DFT results

BaPbNb2O6 (P4/mmm), neutral Nb interstitial, 30-atom cell, from the pure elements / DFT-r2SCAN / formation energy E_f 5.06 eV
GeS (R3m), neutral Ge vacancy, 32-atom cell, Ge-rich / WC (remark: doubtful) / formation energy E_f 1.01 eV
tetragonal GeAs, (100) face, 16.8 Å thick layer / DFT-r2SCAN (remark: doubtful: it includes the strain energy of another functional's geometry) / surface energy 0.62 J/m²
monoclinic Ti2ZrHfO8 (#6) / DFT-PBE (remark: doubtful) / average electron effective mass 1.68 m0
orthorhombic RuB2, (100) face, 5.7 Å thick layer / DFT-r2SCAN / surface energy 2.65 J/m²
trigonal ordered In0.5Ga0.5P (#156), (11-20) face, 10.0 Å thick layer / WC / EA 3.93 eV
trigonal Pt3SSe5 (#156), Cr-for-Pt substitution (site 2 of 3), site fraction 1/12 / vdW-DF-C09 (remark: doubtful: it includes the strain energy of another functional's geometry) / substitutional energy -0.46 eV
tetragonal Na3AsSe4 (#114), (100) face, 11.1 Å thick layer / DFT-PBE / EA 4.63 eV
AuBr, Se-for-Br substitution in a sheet, site fraction 1/18 / DFT-HSE06 (remark: doubtful: the k-mesh, or the interpolation on it, may be too coarse) / computed energy gap between occupied and unoccupied states 0.502 eV / net spin magnetization integrated over the cell 1 μ_B / highest spin magnetic moment among all atomic sites 0.474 μ_B
zinc-blende SiC, (110) face, hydrogen-terminated film, 7.7 Å thick / MACE-MPA-0 (machine-learned potential) / surface energy γ relative to the bulk crystal and gas-phase H2 -0.382 J/m²
tetragonal ordered Ge0.5Si0.5O2 (#109), (110) face, 6.5 Å thick layer / DFT-PBEsol / EA 5.46 eV
trigonal SnSi5C6 (#157), (10-10) face, 9.5 Å thick layer / DFT-PBE / ionization potential 5.81 eV
tetragonal TiMgO3 (#99) / DFT-PBEsol (remark: doubtful) / unit-cell parameter c 4.498 angstrom
SnSi2 (Imm2), (010) surface, 12.3 Å film, hydrogen-capped / HSE06@PBE / ionization potential 4.74 eV
monoclinic Ga6TeSe3S2 (#8), 2D sheet, 1L nanosheet / DFT (LDA) (remark: doubtful) / EA 4.07 eV
rhombohedral Ca3SiO5, Cu-for-Ca substitution (site 3 of 3), site fraction 1/9 / AM05 / net spin magnetization integrated over the cell 1 μ_B / highest spin magnetic moment among all atomic sites 0.485 μ_B
tetragonal ZrHfSi2O8 (#119), neutral Li in an interstitial position, 36-atom supercell / WC / computed largest energy gap near the Fermi level 4.654 eV / computed energy gap between occupied and unoccupied states 0.000 eV
trigonal GaIn2As2Sb (#156), neutral vacancy on the Sb sublattice, 24 atoms per supercell, pure elements as reference / DFT-PBE / formation energy E_f 1.36 eV
rhombohedral AlLiPI (#160), (11-20) face, 6.3 Å thick layer / WC (remark: doubtful: the cells may differ in a second way, such as a distortion that only some of them made, so their differences needn't come from the stated change) / computed energy band gap 1.41 eV
TiCo, (110)-oriented film, with a thickness of about 12 Å / DFT-PBEsol / work function Φ 4.17 eV
Zr2Ag (I4/mmm) / DFT-PBEsol / mean density of states in a window of roughly ±0.2 eV centred on E_F 0.626 states/eV per atom / average Fermi velocity 4.164 10⁵ m/s
rhombohedral Sc2Se2Te (#160), P-for-Se substitution (3-fold site), 7.14% P-doped, under -1% (0001) epitaxial strain / PBE+D3(BJ) / unit-cell edge length a 3.841 angstrom / unit-cell parameter c 28.46 angstrom / average distance from the dopant site to its 3 nearest neighbors 2.476 angstrom / relative change in volume per atom -0.249 %
tetragonal RuSrO3 (#140) / DFT-PBEsol / mean density of states in a window of roughly ±0.4 eV centred on E_F 0.561 states/eV per atom / spin polarization near the Fermi level -20.44 % / highest spin magnetic moment among all atomic sites 1.196 μ_B; vs experimental value: RuSrO3 (Pnma): ordered moment 1.4 μB (for Ru, at a low temperature, by neutron diffraction, on a powder)
TiSnS4 (Imma), (110) surface, 10.0 Å film / HSE03 / computed minimum vertical band gap 1.488 eV
monoclinic Ta2NbTi2C5 (#12) / DFT-PBE / formation enthalpy -0.80 eV atom⁻¹
hexagonal La2SSe2 (#187), neutral vacancy on the Se sublattice, 35 atoms per supercell, pure elements as reference / DFT-PBE / formation energy E_f 2.20 eV
trigonal Sr2H3I (#164), (11-20) face, 4.2 Å thick layer / DFT-r2SCAN / EA 1.24 eV
Mg2CdZnO4 (P4/mmm), neutral Mg-on-Cd antisite, 32-atom cell, from the pure elements / SevenNet-l3i5+D3(BJ) (machine-learned potential) / formation energy E_f -4.60 eV
Sb4SeTe5 (C2/m), (010) surface, 6.3 Å film / MS2 / work function Φ 4.84 eV
monoclinic TiHfS2Se2 (#6), 2D sheet, number of layers: 2 / PBE+D3(BJ) (remark: doubtful) / mean density of states in a window of roughly ±0.2 eV centred on E_F 0.089 states/eV per atom
SnSTe (P3m1), Cl substituting for S (site 1 of 2), 1 in 8 / PBE+D3(BJ) / substitutional energy -0.35 eV
orthorhombic WTiO5 (#31), (100) face, 9.5 Å thick layer / revPBE / EA 5.05 eV